{"formula": "monoclinic Li₄NiWO₆", "sg": "C2", "xc": "r2SCAN+U", "V/N [Å3/atom]": 8.9}
{"formula": "CuGaAl", "sg": "P4/nmm", "xc": "r2SCAN meta-GGA", "V/N [Å3/atom]": 15.7}
{"formula": "tetragonal Y₂NiGa", "sg": "P4/mmm", "xc": "r2SCAN meta-GGA", "V/N [Å3/atom]": 21.0}
{"formula": "Mg3Au13", "sg": "P4mm", "xc": "r2SCAN meta-GGA", "V/N [Å3/atom]": 17.3}
{"formula": "Pd6GaGe", "sg": "P4/mmm", "xc": "r2SCAN meta-GGA", "V/N [Å3/atom]": 14.7}
{"formula": "cubic CaLaAgZn", "sg": "F4̄3m", "xc": "r2SCAN meta-GGA", "V/N [Å3/atom]": 25.9}
{"formula": "orthorhombic V₆WCr₅", "sg": "Cmmm", "xc": "r2SCAN meta-GGA", "V/N [Å3/atom]": 13.0}
{"formula": "cubic Ba₄Bi₃NiO₁₂", "sg": "Im3̄m", "xc": "r2SCAN+U", "V/N [Å3/atom]": 15.3}
{"formula": "cubic Ta₆RuGa", "sg": "Pm3̄", "xc": "r2SCAN meta-GGA", "V/N [Å3/atom]": 17.0}
{"formula": "triclinic C₉H₉Br₃", "sg": "P1̄", "xc": "r2SCAN+rVV10", "V/N [Å3/atom]": 11.5, "observed": "volume 12.06 Å³/atom (190 K, diffraction)"}
{"formula": "rhombohedral Y₈As₃NSe₄", "sg": "R3̄m", "xc": "r2SCAN meta-GGA", "V/N [Å3/atom]": 23.1}
{"formula": "triclinic C₂₄H₃₂N₂O₄", "sg": "P1̄", "xc": "r2SCAN+rVV10", "V/N [Å3/atom]": 8.3}
{"formula": "orthorhombic TiWB", "sg": "Fmmm", "xc": "r2SCAN meta-GGA", "V/N [Å3/atom]": 12.2}
{"formula": "Y3GaOS", "sg": "P21/m", "xc": "r2SCAN meta-GGA", "V/N [Å3/atom]": 22.9}
{"formula": "Sc4In", "sg": "I4/m", "xc": "r2SCAN meta-GGA", "V/N [Å3/atom]": 23.7}
{"formula": "hexagonal Zr₅Ge₃N", "sg": "P6₃/mcm", "xc": "r2SCAN meta-GGA", "V/N [Å3/atom]": 17.4}
{"formula": "orthorhombic Y₃GaTe₆", "sg": "Cmc2₁", "xc": "r2SCAN+rVV10", "V/N [Å3/atom]": 32.1}
{"formula": "monoclinic SrCd₂CoF₈", "sg": "P2/m", "xc": "r2SCAN+U", "V/N [Å3/atom]": 13.1}
{"formula": "triclinic RbSnS₃", "sg": "P1̄", "xc": "r2SCAN+rVV10", "V/N [Å3/atom]": 28.1}
{"formula": "monoclinic K₂FeCl₂F₂", "sg": "C2/m", "xc": "r2SCAN+U", "V/N [Å3/atom]": 20.9}
{"formula": "triclinic AgPt(PO₄)₂", "sg": "P1̄", "xc": "r2SCAN meta-GGA", "V/N [Å3/atom]": 13.1}
{"formula": "monoclinic Al(OH)₂I·2H₂O", "sg": "C2/c", "xc": "r2SCAN+rVV10", "V/N [Å3/atom]": 11.8, "observed": "volume 12.00 Å³/atom (296 K, diffraction)"}
{"formula": "TlNiS", "sg": "P21/c", "xc": "r2SCAN+rVV10", "V/N [Å3/atom]": 20.6}
{"formula": "K2Pu2VS6", "sg": "C2/m", "xc": "r2SCAN+rVV10", "V/N [Å3/atom]": 26.0}
{"formula": "Cu4Zn5", "sg": "I4/mmm", "xc": "r2SCAN meta-GGA", "V/N [Å3/atom]": 12.6}
{"formula": "orthorhombic MnNi₁₄Ir", "sg": "Amm2", "xc": "r2SCAN meta-GGA", "V/N [Å3/atom]": 11.0}
{"formula": "tetragonal LaOF", "xc": "r2SCAN meta-GGA", "V/N [Å3/atom]": 16.1, "observed": "volume 16.32 Å³/atom (diffraction)"}
{"formula": "rhombohedral Rb₃AsF₆", "sg": "R3", "xc": "r2SCAN meta-GGA", "V/N [Å3/atom]": 19.6}
{"formula": "monoclinic Ac₂BiScS₆", "sg": "P2₁/c", "xc": "r2SCAN+rVV10", "V/N [Å3/atom]": 25.4}
{"formula": "Pd2Ag", "sg": "C2/m", "xc": "r2SCAN meta-GGA", "V/N [Å3/atom]": 15.7}
{"formula": "Cu2Zn3(AsO4)4", "sg": "P1", "xc": "r2SCAN meta-GGA", "V/N [Å3/atom]": 12.4}
{"formula": "tetragonal Y₂AlGe₂", "sg": "P4/mbm", "xc": "r2SCAN meta-GGA", "V/N [Å3/atom]": 21.1}